BEEF-vdW, with its ensemble's spread predicts that monoclinic MoO2 (P21/c) has a formation energy per atom of -1.76 eV atom⁻¹. Experiment gives it a formation enthalpy of -588.9 kJ/mol (298 K).
PBE+D3 predicts that fluorite-type LuH2 (Fm-3m, No. 225) has a formation energy per atom of -0.73 eV atom⁻¹. In the lab, it shows a formation enthalpy of -49.5 kcal/mol, or -0.716 eV/atom (from dissociation pressures).
LAK predicts that NdB4 (neodymium boride) (P4/mbm, No. 127) has a formation energy per atom of -0.58 eV atom⁻¹. As measured, NdB4 (P4/mbm) has a formation enthalpy of -266 kJ/mol (give or take 0.016, at 298 K).
r2SCAN+D4 predicts that Fe3C-type Pd3Si has a formation energy per atom of -0.63 eV atom⁻¹. When Pd3Si (Pnma) is measured, the formation enthalpy is -253 kJ/mol, or -0.655 eV/atom (298 K).
AM05 predicts that Ba2SmInTe5 (Cmc21) has a formation energy per atom of -1.29 eV atom⁻¹.
DFT-r2SCAN predicts that HfAu2 intermetallic (I4/mmm, No. 139) has a formation energy per atom of -0.60 eV atom⁻¹.
revTPSS predicts that Nb5Ge3 (niobium germanide) (I4/mcm, No. 140) has a formation energy per atom of -0.62 eV atom⁻¹.
SCAN predicts that NdTe2 (P4/nmm) has a formation energy per atom of -1.41 eV atom⁻¹.